Q: What does PBEsol+D3(BJ) give for an arsenic-for-sulfur substitution (site 1 of 2) in monoclinic Cu2CdSiS3Te (Cm) (1 in 12)?
A: The calculated largest Eg near the Fermi energy is 0.385 eV and the calculated E_LUMO − E_HOMO is 0.000 eV.

Task: estimate the r²SCAN+rVV10 result for tetragonal ordered CoGe0.2Si0.8 (P4/m).
Answer: DOS within ~0.2 eV of EF 0.620 states/eV per atom

Task: estimate the PET-OMAD-S (machine-learned potential) result for the tetragonal SrMgAu5 (100) surface (I-4m2) (14.3 Å film).
Answer: γ_surf 1.0 J/m^2

Task: estimate the HSE06 result for a neutral oxygen vacancy defect (next to 1 V and 2 W) in orthorhombic W2TiVO8 (Pmm2) (24-atom cell).
Answer: cell spin magnetic moment 6 Bohr magnetons and maximum site-projected spin moment 1.507 Bohr magnetons

Task: estimate the r2SCAN result for a neutral sulfur vacancy defect (site 2 of 2) in triclinic ZnGa2S2Te2 (P1) (35-atom cell, from the pure elements).
Answer: energy of formation 2.8 eV

Task: estimate the M08-SO result for a carbon-for-nitrogen substitution in tetragonal InBN2 (I-42d) (1 in 16).
Answer: calculated E_LUMO − E_HOMO 4.079 eV, cell spin magnetic moment 1 Bohr magnetons and maximum site-projected spin moment 0.350 Bohr magnetons

Task: estimate the PBEsol result for the tetragonal NiTe (100) surface (I4/m) (13.6 Å film).
Answer: workfunction 4.5 eV

Q: What does PBEsol give for a neutral Fr vacancy in FrNa2P (Pmmn) (32-atom cell, from the pure elements)?
A: The energy of formation is 1.5 eV.

Q: What does MACE-MPA-0 (machine-learned potential) give for a lead-for-germanium substitution (site 2 of 2) in tetragonal BeZnGe2N4 (I-4) (1 in 10)?
A: The energy of substitution is 2.9 eV.

Q: What does r²SCAN+SOC give for the tetragonal LaNiCuSi2 (100) surface (I-4m2) (6.1 Å film)?
A: The DOS within ~0.2 eV of EF is 0.654 states/eV per atom.

Task: estimate the PBEsol result for the L12 UAl3 (111) surface (12.2 Å film) (remark: not the ground state; doubtful).
Answer: average distance from each atom to its closest neighbor 2.908 Å, slab thickness between the outermost nuclei 9.659 Å and smallest interatomic separation 2.815 Å

Task: estimate the PBEsol result for a neutral Cu-on-Rh antisite in Rh2CuAl8 (C2/m) (33-atom cell).
Answer: DOS within ~0.4 eV of EF 0.279 states/eV per atom

Task: estimate the TPSSh result for a strontium-for-cadmium substitution in stannite Cu2CdGeSe4 (1 in 4).
Answer: calculated largest Eg near the Fermi energy 0.639 eV and calculated E_LUMO − E_HOMO 0.639 eV
In experiments on undoped Cu2CdGeSe4 (tetragonal stannite, I-42m), the band gap is 1.2 eV (single crystal, 300 K, optical absorption).

Task: estimate the r²SCAN+SOC result for the tetragonal RhPt2Zn3 (110) surface (P4/mmm) (10.7 Å film) (remark: doubtful).
Answer: DOS within ~0.2 eV of EF 0.394 states/eV per atom

Task: estimate the r2SCAN result for La2Zn3Al6 (P-62m).
Answer: ΔEf -0.4 eV/atom

Q: What does PBEsol give for CaPtGe (P213)?
A: The volume is 22 Å^3/atom.
Experiment gives CaPtGe (Pnma) a volume of 19.59 Å³/atom (diffraction).

Q: What does HSE06 give for Ta5B2P (Fmmm)?
A: The DOS within ~0.4 eV of EF is 0.163 states/eV per atom.

Q: What does r²SCAN+rVV10 give for the tetragonal K2NiCl4 (100) surface (I4/mmm) (11.8 Å film)?
A: The E_vac − E_VBM is 6.0 eV.

Task: estimate the PBEsol result for a tin-for-phosphorus substitution (next to 4 Al) in rhombohedral In2Al5P3As4 (R3m) (1 in 9) (remark: doubtful: it relaxed to a cell whose proportions differ from the given one's by over 8%).
Answer: cell spin magnetic moment 1 Bohr magnetons and maximum site-projected spin moment 0.138 Bohr magnetons

Task: estimate the HSE06 result for Si substituting for P in Al7PAs6 (Cm) (1 in 5).
Answer: calculated largest Eg near the Fermi energy 1.889 eV and calculated E_LUMO − E_HOMO 0.000 eV

Task: estimate the PBEsol result for a neutral Mg-on-In antisite in Mg3In (P63/mmc) (24-atom cell, In-rich).
Answer: energy of formation 0.6 eV

Task: estimate the PET-OMat-S (machine-learned potential) result for the tetragonal NaBeP (100) surface (P4/nmm) (9.4 Å film).
Answer: γ_surf 0.5 J/m^2

Q: What does PBEsol+DMFT give for B2 CoAl?
A: The largest long-lived d-shell local moment in the paramagnetic state is 0.151 Bohr magnetons, the largest instantaneous d-shell magnetic moment is 1.314 Bohr magnetons and the quasiparticle mass enhancement is 1.391.

Task: estimate the PBEsol result for neutral hydrogen in an interstitial position in hexagonal Zr5Ge4 (P6_3/mcm) (36-atom cell).
Answer: DOS within ~0.4 eV of EF 0.457 states/eV per atom

Q: What does PBEsol give for tetragonal Fe4Rh5Cu (P4/mmm) (remark: without LO-TO splitting)?
A: The ω_max(Γ) is 260 cm^-1.

Task: estimate the PBEsol result for SrAgBiSe3 (P21/m).
Answer: ΔEf -0.9 eV/atom

Task: estimate the LDA result for a (10-10) film of Sc2Co3Al (about 9 Å thick (on the ordered crystal's own axes), with Ir for the outermost Co).
Answer: DOS within ~0.2 eV of EF 1.148 states/eV per atom, electron spin polarization in an energy window around EF -7.03 % and maximum site-projected spin moment 0.139 Bohr magnetons

Q: What does HISS give for a neutral Si vacancy in ZrPd2Si2 (I4/mmm) (25-atom cell)?
A: The DOS within ~0.4 eV of EF is 0.380 states/eV per atom.

Q: What does r²SCAN+rVV10 give for monoclinic FeNb2Te6 (C2/m)?
A: The DOS within ~0.4 eV of EF is 0.381 states/eV per atom, the electron spin polarization in an energy window around EF is -0.75 % and the maximum site-projected spin moment is 2.849 Bohr magnetons.

Q: What does PBEsol give for the monoclinic Y2Sc5N7 (001) surface (C2/m) (14.3 Å film)?
A: The electron affinity χ is 3.7 eV.

Task: estimate the PBEsol result for a neutral oxygen self-interstitial in rhombohedral Ba2SrV2O8 (R-3m) (26-atom cell).
Answer: cell spin magnetic moment 2 Bohr magnetons and maximum site-projected spin moment 0.981 Bohr magnetons

Task: estimate the PBEsol result for NaCu4Se3S (P3m1).
Answer: volume 18 Å^3/atom